{"formula": "Na2MoO4 (sodium molybdate)", "sg": "Fd-3m, #227", "case": "under biaxial strain of -1.5% in the (111) plane", "xc": "PBE", "remark": "without LO-TO splitting", "maximum zone-center phonon frequency (no LO-TO splitting) [cm-1]": 876, "observed": "unstrained Na2MoO4 (cubic spinel, Fd-3m): highest zone-centre phonon = 888 cm⁻¹ (powder, 300 K, Raman spectroscopy)"}
{"formula": "low kalsilite (KAlSiO4)", "case": "under biaxial strain of +1% in the (0001) plane", "xc": "PBEsol", "ΔE vs. the undeformed cell [meV per atom]": 0.801, "half-trace of the in-plane stress tensor (compression negative) [GPa]": 1.138}
{"formula": "ordered W0.5Mo0.5S0.75Te1.25", "sg": "Pm, #6", "case": "uniaxially strained by +1.5% along [100]", "xc": "HSE06@PBE", "calculated band gap [eV]": 1.05}
{"formula": "Ge2N2O", "sg": "Cmc21, #36", "case": "uniaxially strained by -1% along [001]", "xc": "PBEsol", "mean atomic volume [Å³ per atom]": 13.9, "observed": "unstrained Ge2N2O (Cmc21): volume = 13.68 Å³/atom (diffraction)"}
{"formula": "BiAlO3", "sg": "R3m, #160", "case": "under biaxial strain of +1.5% in the (0001) plane", "xc": "PBEsol", "mean atomic volume [Å³ per atom]": 11.4}
{"formula": "InGaCuO4", "sg": "R3m, #160", "xc": "PBEsol", "density of electronic states g(E) within roughly 0.2 eV on either side of the Fermi level [states/eV per atom]": 0.316, "spin polarization P close to the Fermi level [%]": -85.63, "maximum site-projected spin moment [μ_B]": 0.615}
{"formula": "h-BN", "sg": "P63/mmc", "xc": "optB88-vdW", "mean atomic volume [Å³ per atom]": 9.0, "observed": "volume = 9.04 Å³/atom (diffraction)"}
{"formula": "SnO2", "sg": "P42/nmc", "xc": "rigid-ion Morse (force field)", "remark": "without LO-TO splitting", "maximum zone-center phonon frequency (no LO-TO splitting) [cm-1]": 763, "observed": "SnO2 (rutile, P42/mnm): highest zone-centre phonon = 779.2 cm⁻¹ (powder, Raman)"}